Computed values

orthorhombic Ti2HfC3 (space group Immm)
functional: r²SCAN
computed energy gap: 0.00 eV

WAl2 (space group Cmcm)
functional: LDA
computed energy gap: 0.00 eV

infinite-layer LaNiO2
functional: HSE06
remark: doubtful; without LO-TO splitting
highest-frequency Γ mode without LO–TO splitting: 555 cm⁻¹

orthorhombic MgHg2SSe2 (space group Immm)
functional: r²SCAN
N(E) within ~0.2 eV of E_F: 0.261 states/eV per atom

monoclinic Pb4AsSbBr2 (space group P2/m)
functional: r²SCAN
frequency of the lowest Γ-point optical mode (negative values denote imaginary frequencies): 25.20 cm⁻¹

cubic Cd6HfO8 (space group Fm-3m), cell parameters taken from Ca6HfO8
functional: PBEsol
frequency of the lowest Γ-point optical mode (negative values denote imaginary frequencies): 47.50 cm⁻¹

monoclinic TiTe3 (space group P2_1/m)
functional: HSE06+D3(BJ)
ΔE_f: -0.62 eV per atom

cubic LaAu5 (space group F-43m)
functional: vdW-DF3-opt1
N(E) within ~0.2 eV of E_F: 0.506 states/eV per atom

Zn4SSeTe2 (space group R3m)
functional: PBEsol
m_e*: 0.09 m₀

tetragonal ZrCo3Al2 (space group P4/mmm)
functional: PBEsol
V/N: 12.6 A^3/atom

tetragonal MoPd4 (space group I4/m)
functional: HSE06
N(E) within ~0.2 eV of E_F: 0.636 states/eV per atom
shear modulus (VRH average): 81.36 GPa
polycrystalline Young's modulus (Hill): 217.3 GPa
C11: 306.4 GPa
C12: 153.7 GPa
C13: 191.6 GPa

BaZnOS (space group P63mc)
functional: PBEsol+D3(BJ)
frequency of the lowest Γ-point optical mode (negative values denote imaginary frequencies): 58.83 cm⁻¹

triclinic Pt2IBr3 (space group P1), under biaxial strain of -3% in the (001) plane, other dimensions fixed
functional: r²SCAN
static relative permittivity: 7.6

Cd6Se3STe2 (space group C2)
functional: Stillinger-Weber (force field)
compression modulus: 50 GPa

orthorhombic OsOI2 (space group Immm)
functional: optB88-vdW
V/N: 25.6 A^3/atom

hexagonal Mo2BSi (space group P6_3/mmc)
functional: PBEsol
compression modulus: 240 GPa

HfSi (space group F-43m)
functional: HSE06
computed energy gap: 0.52 eV

orthorhombic Mo2RuNi (space group Pmm2)
functional: PBEsol
Poisson's ratio ν_H in the Hill approximation: 0.329
longitudinal wave velocity of the polycrystalline aggregate: 6.307 km s⁻¹
transverse acoustic velocity v_T in polycrystalline form: 3.182 km s⁻¹
Debye temperature from elastic constants: 445.1 K

CaGa2SiPN3 (space group Cm)
functional: r2SCAN+D4
hole effective mass (harmonic mean over directions): 1.429 m₀

rhombohedral BaNiCl6 (space group R-3m)
functional: r2SCANh
computed min. direct gap: 0.913 eV

tetragonal MnSi2 (space group P4/mmm)
functional: HSE06
remark: doubtful: differences from other cells or methods may come from unequal k-meshes, smearings or other settings; without LO-TO splitting
highest-frequency Γ mode without LO–TO splitting: 539 cm⁻¹

C54 TiGe2 (space group Fddd), -1.5% uniaxial strain along [001]
functional: HSE06
frequency of the lowest Γ-point optical mode (negative values denote imaginary frequencies): 94.66 cm⁻¹

orthorhombic Ga6AlAsSb6 (space group Imm2), uniaxial [100] strain of -0.5%
functional: r²SCAN
frequency of the lowest Γ-point optical mode (negative values denote imaginary frequencies): 40.84 cm⁻¹

tetragonal Co4Al3Si (space group P4/mmm)
functional: PBEsol+SOC
magnetization M: 0.14 μB per atom

rhombohedral Pb2TeBr2 (space group R-3m), cell parameters taken from Pb2SeBr2
functional: r2SCAN+rVV10
frequency of the lowest Γ-point optical mode (negative values denote imaginary frequencies): 45.83 cm⁻¹

B4CO4 (space group I-4)
functional: SevenNet-l3i5+D3(BJ) (machine-learned potential)
ΔE_f: -1.76 eV per atom

orthorhombic Y2PtSi (space group Amm2)
functional: WC
N(E) within ~0.2 eV of E_F: 0.643 states/eV per atom
Fermi-surface average of v_F: 3.077 10⁵ m/s

GaSc3InN5 (space group Imm2)
functional: PBEsol
remark: doubtful
hole effective mass (harmonic mean over directions): 0.453 m₀

tetragonal AlB2N2P (space group I-4m2), uniaxial [110] strain of -3%
functional: r²SCAN
average Poisson strain: 0.796 %

wurtzite-kesterite Cu2ZnSiS4
functional: r²SCAN
V/N: 17.9 A^3/atom
expt.: Cu2ZnSiS4 (Pmn21): volume = 18.26 Å³/atom (296 K, diffraction)

tetragonal Cs2TaOI4Br (space group I4mm)
functional: r²SCAN
ΔE_f: -1.66 eV per atom

cubic AlRhPdZn (space group F-43m)
functional: PET-OMAD-S (machine-learned potential)
compression modulus: 174 GPa